Calculated properties

crystal	symmetry	theory	remark	result	experiment
bismuthinite (Bi₂S₃)	-	r²SCAN-L	without LO-TO splitting	top optical phonon 299 cm-1	-
tetragonal Na3PS4	P-421c	OFR2	-	computed band gap 2.3 eV	band gap 4.05 eV (powder, UV-vis diffuse reflectance)
diopside (MgCaSi₂O₆)	C2/c	B3LYP	-	bulk modulus 102 GPa	bulk modulus 114 GPa (298 K, adiabatic)
MnCoNiLi₃O₆	C2	PBE+D3	-	volume 8 Å³/atom	-
FeTmO₃	Pnma	HSEsol	-	energy of formation -2.9 eV/atom	-
In₂La₂BaS₇	Pbam	PBE0	-	volume 25 Å³/atom	-
CuSiO₃·H₂O dioptase	-	vdW-DF-cx	-	elastic constant C33 159 GPa; elastic constant C44 38.7 GPa; elastic constant C66 39.3 GPa	-
perovskite TiYO₃	Pnma	revPBE	the same as without the splitting, since it is a metal in revPBE	highest phonon at Γ with LO-TO splitting 492 cm⁻¹	-